sodium (Na) (C2/m, No. 12)
functional: PET-OMAD-S (machine-learned potential)
cell volume per atom: 36.4 Å³/atom
experiment: Na (Im-3m): volume = 37.71 Å³/atom (5 K, diffraction)

SnSi$_3$ (P3m1, No. 156), (0001) in-plane biaxial strain of +2%
functional: DFT (PBEsol)
cell volume per atom: 24.0 Å³/atom

NiCu2Al3 (P4/mmm)
functional: DFT (PBEsol)
cell volume per atom: 12.5 Å³/atom

HfC$_2$ (P6/mmm, No. 191)
functional: r2SCAN meta-GGA
cell volume per atom: 9.6 Å³/atom

zinc-blende beryllium oxide
functional: TPSS
cell volume per atom: 7.0 Å³/atom
experiment: BeO (P63mc): volume = 6.90 Å³/atom (diffraction)

SrBa$_3$Cl$_8$ (Pm$\bar{3}$m, No. 221)
functional: DFT (PBE)
cell volume per atom: 32.7 Å³/atom

cubic zirconium nitride, +1% [110] uniaxial strain
functional: PET-OMAD-S (machine-learned potential)
cell volume per atom: 11.8 Å³/atom
experiment: unstrained ZrN (Fm-3m): volume = 11.99 Å³/atom (diffraction)

L12-ordered CuAu$_3$
functional: PET-OMat-S (machine-learned potential)
cell volume per atom: 16.5 Å³/atom
experiment: volume = 15.58 Å³/atom (diffraction)

rock-salt scandium monosulfide (Fm$\bar{3}$m, No. 225), under an applied pressure of 7.5 GPa
functional: DFT-LDA
cell volume per atom: 15.7 Å³/atom
experiment: ScS (Fm-3m) at ambient pressure: volume = 17.23 Å³/atom (diffraction)

diamond cubic Si (Fd-3m)
functional: SCC-DFTB (tight binding)
cell volume per atom: 20.3 Å³/atom
experiment: volume = 20.02 Å³/atom (298 K, diffraction)

W$_3$Ti (P4/mmm, No. 123)
functional: DFT-LDA
cell volume per atom: 15.3 Å³/atom

Ti2SnC MAX phase (P63/mmc)
functional: r2SCAN meta-GGA
cell volume per atom: 14.9 Å³/atom

Mo$_3$Nb (Cmmm, No. 65)
functional: DFT (PBE)
cell volume per atom: 16.3 Å³/atom

cubic ReO3 (Pm-3m)
functional: AM05
cell volume per atom: 13.1 Å³/atom
experiment: volume = 13.02 Å³/atom (diffraction)

NbSiC2 (P3m1)
functional: DFT (PBEsol)
cell volume per atom: 12.2 Å³/atom

AlInNSb (P3m1, No. 156)
functional: DFT (PBE)
cell volume per atom: 22.1 Å³/atom

Ga$_4$SbN$_3$ (P$\bar{4}$3m, No. 215)
functional: PET-OMAD-S (machine-learned potential)
cell volume per atom: 15.0 Å³/atom

Zn$_2$CaSb$_2$ (P$\bar{3}$m1, No. 164)
functional: optB86b-vdW
cell volume per atom: 25.4 Å³/atom
experiment: volume = 25.50 Å³/atom (diffraction)

Pt$_5$Y (P6/mmm, No. 191)
functional: AM05
cell volume per atom: 17.6 Å³/atom

KO$_3$Br (R3m, No. 160)
functional: DFT-LDA
cell volume per atom: 15.2 Å³/atom
experiment: volume = 16.95 Å³/atom (diffraction)

beta-lithium nitride, -1.5% [1$\bar{1}$00] uniaxial strain
functional: PBE+D4
cell volume per atom: 8.4 Å³/atom
experiment: unstrained Li3N (P6/mmm): volume = 11.36 Å³/atom (diffraction)

B2 AgSc
functional: DFT (PBE)
cell volume per atom: 20.3 Å³/atom
experiment: volume = 19.86 Å³/atom (diffraction)

MoTa (Pm$\bar{3}$m, No. 221)
functional: PET-OMAD-S (machine-learned potential)
cell volume per atom: 16.3 Å³/atom

cubic tantalum carbide
functional: DFT (PBE)
cell volume per atom: 11.2 Å³/atom
experiment: volume = 11.04 Å³/atom (diffraction)